Computed values

D03 LaMg$_3$ by SCAN => formation enthalpy -0.14 eV atom⁻¹; vs expt.: formation enthalpy -51.7 kJ/mol (DO3)
ZrTi3N4 (Pm-3m) by GGA-PBEsol => formation enthalpy -1.89 eV atom⁻¹
CdZnSe2 (P-4m2) by r²SCAN => formation enthalpy -0.78 eV atom⁻¹
NaZnAs (F-43m) by r²SCAN => formation enthalpy -0.41 eV atom⁻¹
orthorhombic ZnCu (Pmma, #51) by GGA-PBEsol => formation enthalpy -0.10 eV atom⁻¹; vs expt.: ZnCu (Pm-3m): formation enthalpy -23.9 kJ/mol
V$_2$AlC MAX phase (P6$_3$/mmc, #194) by SevenNet-0 (machine-learned potential) => formation enthalpy -0.55 eV atom⁻¹; vs expt.: formation enthalpy -188 kJ/mol (give or take 0.037, at 298 K, from a reaction's equilibrium temperature)
tetragonal In$_2$GaPSb$_2$ (I$\bar{4}$m2, #119) by GGA-PBEsol => formation enthalpy -0.10 eV atom⁻¹
trigonal GaAlNAs (P3m1, #156) by MACE-MPA-0 (machine-learned potential) => formation enthalpy -0.34 eV atom⁻¹
tetragonal Nb$_2$W$_2$C$_3$ (I4/mmm, #139) by r²SCAN => formation enthalpy -0.23 eV atom⁻¹
Pt3Ga (I4/mcm) by PET-OMat-S (machine-learned potential) => formation enthalpy -0.44 eV atom⁻¹; vs expt.: Pt3Ga (Pm-3m): formation enthalpy -165 kJ/mol (powder, direct synthesis calorimetry at 1373 K)
D019 Ti$_3$In (P6$_3$/mmc, #194) by r²SCAN+SOC (remark: doubtful: it includes the strain energy of another functional's geometry) => formation enthalpy -0.19 eV atom⁻¹
tetragonal GePbC$_2$ (P$\bar{4}$m2, #115) by PET-MAD-S 1.6+D3(BJ) (machine-learned potential) => formation enthalpy 1.01 eV atom⁻¹
rhombohedral KScTe$_2$ (R$\bar{3}$m, #166) by LDA => formation enthalpy -1.29 eV atom⁻¹
cubic Zr$_4$C$_3$N (Pm$\bar{3}$m, #221) by LDA => formation enthalpy -1.29 eV atom⁻¹
cubic AgI (Fm$\bar{3}$m, #225) by r²SCAN => formation enthalpy -0.38 eV atom⁻¹; vs expt.: AgI (phase not stated): formation enthalpy -61.84 kJ/mol (298 K)
Ni2AgSn (Fm-3m) by GGA-PBE (remark: doubtful: it includes the strain energy of another functional's geometry) => formation enthalpy -0.02 eV atom⁻¹
B4 MgSe by GGA-PBEsol => formation enthalpy -1.22 eV atom⁻¹; vs expt.: MgSe (NaCl type (B1), Fm-3m): formation enthalpy -272 kJ/mol (298 K)
Ta3Ru2Al (P4/mmm) by LDA => formation enthalpy -0.23 eV atom⁻¹
tetragonal Si$_3$HfCN$_3$ (P4mm, #99) by GGA-PBE (remark: doubtful: it includes the strain energy of another functional's geometry) => formation enthalpy -0.30 eV atom⁻¹
tetragonal TiTaRuAl (P4mm, #99) by LDA+SOC (remark: doubtful: it includes the strain energy of another functional's geometry) => formation enthalpy -0.32 eV atom⁻¹
tetragonal MgCd$_2$S$_3$ (I$\bar{4}$m2, #119) by GGA-PBEsol => formation enthalpy -0.88 eV atom⁻¹
trigonal VMoC (P3m1, #156) by WC (remark: doubtful: it includes the strain energy of another functional's geometry) => formation enthalpy -0.38 eV atom⁻¹
rhombohedral ZrTa$_2$B$_6$ (R$\bar{3}$m, #166) by PET-OMAD-S (machine-learned potential) => formation enthalpy -0.86 eV atom⁻¹
defect chalcopyrite CdAl$_2$S$_4$ by PET-OMAD-S (machine-learned potential) => formation enthalpy -0.97 eV atom⁻¹
tetragonal Na$_2$HgO$_2$ (I4/mmm, #139) by SevenNet-0 (machine-learned potential) => formation enthalpy -1.10 eV atom⁻¹
In2GaSb3 (I-4m2) by GGA-PBE => formation enthalpy -0.12 eV atom⁻¹
rock-salt BaSe (Fm$\bar{3}$m, #225) by PBE+D3(BJ) => formation enthalpy -2.07 eV atom⁻¹; vs expt.: formation enthalpy -89 kcal/mol (298.15 K)
trigonal InGaSbP$_3$ (P3m1, #156) by GGA-PBEsol => formation enthalpy 0.05 eV atom⁻¹
rhombohedral WMoC (R3m, #160) by PET-OMat-S (machine-learned potential) => formation enthalpy -0.06 eV atom⁻¹
trigonal TiRu$_3$Al$_2$ (P$\bar{3}$m1, #164) by MACE-MPA-0 (machine-learned potential) => formation enthalpy -0.75 eV atom⁻¹
rhombohedral CaMgGe$_2$O$_6$ (R$\bar{3}$, #148) by GGA-PBE => formation enthalpy -2.17 eV atom⁻¹
TaNbSi2 (Fm-3m) by GGA-PBEsol => formation enthalpy -0.21 eV atom⁻¹